Calculated properties

La2Rh4AgAs3 in No. 115, neutral rhodium vacancy (site 2 of 3), periodic cell with 30 atoms
functional: PBEsol
remark: doubtful: it relaxed to a cell whose proportions differ from the given one's by over 8%
DOS within ~0.4 eV of EF: 0.575 states/eV per atom

TiPd2Zn in No. 139
functional: PBEsol
remark: doubtful: the average over energy may be far from the value at the Fermi level itself, and can even change the other way
DOS within ~0.4 eV of EF: 0.719 states/eV per atom

Zr4AuN3 in No. 194, neutral nitrogen vacancy (site 2 of 2), relative to the pure elements, supercell of 48 atoms
functional: r2SCAN
formation enthalpy: 4.0 eV

FrCuO in Cmcm, (100) surface, 9.1 Å film
functional: HISS+SOC
EA: 1.5 eV

Ir5Rh4 (100) surface in No. 139, 16.1 Å thick
functional: PET-MAD-S 1.6 (machine-learned potential)
γ_surf: 2.6 J m⁻²

Zr3PdZn8 in Cm
functional: r2SCAN
a: 8.862 Å
length of lattice vector b: 5.116 Å
c-axis lattice parameter: 8.857 Å

Fe4As4SbP3 in No. 8
functional: PBEsol
computed bandgap energy: 0.2 eV

Bi2Se2Te in No. 71
functional: HSE06
atomic volume: 35 Å^3/atom
lab value: Bi2Se2Te (R-3m): volume 29.43 Å³/atom (diffraction)

BiTeS2O in No. 129
functional: PBEsol
DOS within ~0.4 eV of EF: 0.185 states/eV per atom

Cd2SeTe in No. 31
functional: r2SCAN
atomic volume: 32 Å^3/atom

GeAs5 in No. 12
functional: PBEsol
DOS within ~0.4 eV of EF: 0.417 states/eV per atom

Cs4RuO4 (100) surface in No. 87, 17.0 Å thick
functional: r2SCAN
remark: not the ground state
maximum local spin moment: 1.151 μ_B

monoclinic Ba2TiO4
functional: SevenNet-0 (machine-learned potential)
formation energy from the elements: -3.1 eV atom⁻¹
lab value: formation enthalpy -538 kcal/mol (298 K)

B4PAsSb2 in R3m, (11-20) surface, 8.7 Å film
functional: HSE06
EA: 4.4 eV

WAs2 (010) surface in No. 12, 6.6 Å thick
functional: HSE06
remark: doubtful: it includes the strain energy of another functional's geometry
γ_surf: 1.5 J m⁻²

SnGe2Si2 in C2/m, (110) surface, 8.0 Å film, hydrogen-capped
functional: HSE03
computed bandgap energy: 2.0 eV